DFT results

compound	symmetry	system	method	remark	result	experiment
orthorhombic TlNaF4	Cmmm	-	HSE06	-	calculated least direct gap 5.19 eV; density 5.42 g/cm³; energy above competing phases -24 meV/atom	-
tetragonal NbRb2Cl6	I4/mmm	-	r2SCAN	-	calculated least direct gap 0.45 eV	-
tetragonal HfO2	P4_2/nmc	-	PBE	-	volume 11.4 Å³ per atom	HfO2 (P21/c): volume = 11.53 Å³/atom (diffraction)
alpha-CsSb	-	-	r2SCAN	-	formation energy -0.62 eV per atom	-
monoclinic V2LiO5	P2_1/m	-	r2SCAN+U	-	largest atomic moment 0.59 μB; magnetisation 0.00 T; lead of parallel spins over the best other order -7 meV per magnetic atom	-
cubic Mo4GaSe8	F-43m	-	r2SCAN	the magnetic order is undecided	largest atomic moment 0.19 μB; magnetisation 0.04 T; lead of parallel spins over the best other order 1 meV per magnetic atom	-
hexagonal CuCoLa2I	P-6m2	-	r2SCAN	-	density 6.51 g/cm³; energy above competing phases 45 meV/atom; cohesive energy 4.15 eV/atom; states at Fermi level 0.45 per eV per atom	-
hexagonal RuCrBa2O6	P6_3mc	transition: Curie	PBE force theorem	-	Curie-Weiss temperature by the force theorem -782 K; magnon bandwidth by the force theorem 229 meV	-
tetragonal ZrYSb	I4/mmm	-	r2SCAN+rVV10	-	density 6.65 g/cm³; energy above competing phases 14 meV/atom; cohesive energy 5.33 eV/atom; states at Fermi level 0.93 per eV per atom	-
monoclinic V7O15	C2/m	-	r2SCAN+U	-	density 3.83 g/cm³; energy above competing phases 64 meV/atom; states at Fermi level 0.13 per eV per atom	-
monoclinic CoLi5N3	C2/m	-	r2SCAN	-	volume 9.0 Å³ per atom	-
rhombohedral CdCN2	R-3m	-	AFQMC on cohesion (against r2SCAN)	-	correction by AFQMC to the cohesive energy -0.07 eV per atom	-
cubic EuCsF3	Pm-3m	-	r2SCAN	the magnetic order is undecided	magnetic moment 1.40 μB per atom	-
orthorhombic ZrNBr	Pmmn	-	r2SCAN+D3	-	formation energy -1.89 eV per atom	-
VMnP4	Cm	-	r2SCAN	-	calculated band gap 0.00 eV	-
rhombohedral CuY2LiSe4	R3m	-	r2SCAN	-	density 5.05 g/cm³; energy above competing phases 13 meV/atom; cohesive energy 4.67 eV/atom	-
orthorhombic Pt3Rb2Te4	Fmmm	-	r2SCAN+rVV10	-	density 7.55 g/cm³; cohesive energy 4.00 eV/atom	-
cubic In3Pd4Gd	Im-3m	-	r2SCAN	the magnetic order is undecided	largest atomic moment 7.03 μB; magnetisation 0.57 T; size of the spin polarisation at Fermi level 7 %; lead of parallel spins over the best other order 3 meV per magnetic atom	-
monoclinic BiAg3I6	C2	-	r2SCAN+rVV10	-	formation energy -0.35 eV per atom	-
Ca2Sb	I4/mmm	-	r2SCAN+rVV10	-	volume 31.2 Å³ per atom	Ca2Sb (I4mm): volume = 30.04 Å³/atom (diffraction)
tetragonal Ti2Sc2O5Se2	I4/mmm	-	r2SCAN	-	formation energy -2.96 eV per atom	-
monoclinic Fe2V2O13P2	C2	-	r2SCAN+U	-	volume 20.8 Å³ per atom	-
hexagonal IrNi4Re3	P-6m2	-	r2SCAN	-	magnetic moment 0.23 μB per atom	-
Cd2ClF3	Cmcm	-	HSE06	-	volume 17.6 Å³ per atom	-